HSE06 gives ordered Ge₀.₂₅Si₀.₇₅O₂ (space group C2) (+0.8% (001) biaxial strain) a computed smallest direct gap of 6.919 eV. PBE gives SnAu₅ (space group R32) (uniaxial strain ∥ [112̄0]: -2%) a lattice constant a of 5.219 Å, a lattice constant c of 14.63 Å, a density of 16.21 g/cm³, a mean distance to the nearest neighbour of 2.927 Å, a shortest distance from Sn to its first shell of neighbours of 2.950 Å and a longest distance from Sn to its first shell of neighbours of 3.039 Å. In experiments on unstrained SnAu5 (ζ', hcp, R32), the density is 17.08 g/cm³. In experiments on unstrained SnAu5 (R32), a = 5.092, c = 14.333 Å (diffraction). AM05 predicts that Cd₃N (space group P6₃22) has a density of states within about 0.2 eV of the Fermi level of 0.340 states/eV per atom. HSE06@PBE gives ordered Cd₀.₅Zn₀.₅F₂ (space group Cmmm) a computed smallest direct gap of 5.346 eV.